Computed values

HSE06@PBE gives MgZnSe2 [P3m1, no. 156] (under uniaxial strain of +2.25% in the [11-20] direction, other dimensions fixed) a calculated min. direct gap of 2.354 eV.

LDA (VWN) predicts that alpha-NaFeO2-type potassium bismuth disulfide has a calculated min. direct gap of 1.622 eV. When KBiS2 (alloy, Fm-3m) is measured, the band gap is 1.23 eV (diffuse reflectance).

mBJ gives MgCdSiGeO6 [R3, no. 146] a calculated min. direct gap of 4.334 eV.

PBE0@PBE predicts that KNaLi2Se2 [P4mm, no. 99] (+2% equibiaxial strain in (001)) has a calculated min. direct gap of 3.699 eV.

HSE06@PBE gives a sheet of WS2 (+0.5% biaxial strain in its plane) a calculated min. direct gap of 2.258 eV.

PBE+D2 gives hexagonal GeSb4Te7 [P-3m1] (remark: doubtful: the gap is so narrow that the bands may be crossed or inverted) a calculated min. direct gap of 0.086 eV.

WC gives AlGa3P4 [P-43m, no. 215] ((001) in-plane biaxial strain of +2.4%, no out-of-plane cell relaxation) a calculated min. direct gap of 1.489 eV.

HSE06 predicts that rock-salt lithium fluoride has a calculated min. direct gap of 11.08 eV. As measured, it has a band gap of 13.6 eV (direct, at zone centre).

GW (G₀W₀@PBE) gives cubic perovskite KMgF3 [Pm-3m] (-0.5% biaxial strain in the (110) plane) a calculated min. direct gap of 11.43 eV.

rev-vdW-DF2 predicts that orthorhombic stannous sulfide [Pnma, no. 62] ((100) in-plane biaxial strain of +3%, no out-of-plane cell relaxation) (remark: doubtful) has a calculated min. direct gap of 1.166 eV. In the lab, unstrained SnS (orthorhombic, Pnma) shows a smallest direct gap of 1.3 eV (bulk).

LDA gives BeCd4Se2Te3 [Cm, no. 8] ([001] axis strained uniaxially by -2%) a calculated min. direct gap of 0.492 eV.

PBE gives Li2TaNbO6 [R-3, no. 148] (+4.5% equibiaxial strain in (0001)) a calculated min. direct gap of 2.808 eV.

HSE06 predicts that beta-quartz GeO2 [P6222] has a calculated min. direct gap of 4.963 eV. In the lab, GeO2 (rutile, P42/mnm) shows a band gap of 4.68 eV (10 K, optical absorption).

rVV10 gives In4AlP5 [Imm2, no. 44] a calculated min. direct gap of 0.698 eV. Experimentally, Al0.2In0.8P (P63mc) has a band gap of 1.8 eV (nanostructure, 300 K, broad cathodoluminescence peak assigned to the shell).

PBE gives PbGeZr2O6 [P4/mmm] a calculated min. direct gap of 1.864 eV.

GW (G₀W₀@PBE) gives 2H-aluminium nitride a calculated min. direct gap of 5.616 eV. When it is measured, the band gap is 6.2 eV (wurtzite, 300 K, direct).

PBE gives Rb6OBr4 [R-3c, no. 167] (constrained to the Cs6OBr4 lattice) a calculated min. direct gap of 1.497 eV.

GW (G₀W₀@PBE) predicts that PbSrF4 [R-3m, no. 166] (constrained to the BaSrF4 lattice) has a calculated min. direct gap of 7.346 eV.

GW (G₀W₀@PBE) predicts that NaLiTa2O6 [R3, no. 146] ([11-20] axis strained uniaxially by -4.5%) has a calculated min. direct gap of 4.796 eV.

HSE06 gives GeSi3 [P-6m2, no. 187] (+0.75% equibiaxial strain in (11-20)) a calculated min. direct gap of 1.372 eV.

HSE06 gives HfTi3O8 [C222, no. 21] a calculated min. direct gap of 3.745 eV.

r2SCAN gives TiO2 [Fd-3m] (-1.5% biaxial strain in the (001) plane) a calculated min. direct gap of 3.828 eV. In the lab, unstrained TiO2 (anatase, I41/amd) shows a smallest direct gap of 3.98 eV (experiment quoted from earlier work).

SCAN gives In2GaAl2As5 [Cm, no. 8] a calculated min. direct gap of 0.932 eV.

HSE06@PBE predicts that MgZnO2 [Pmmn] has a calculated min. direct gap of 3.790 eV. Measurements on MgZnO2 (alloy, P63mc) find a band gap of 4.5 eV (film).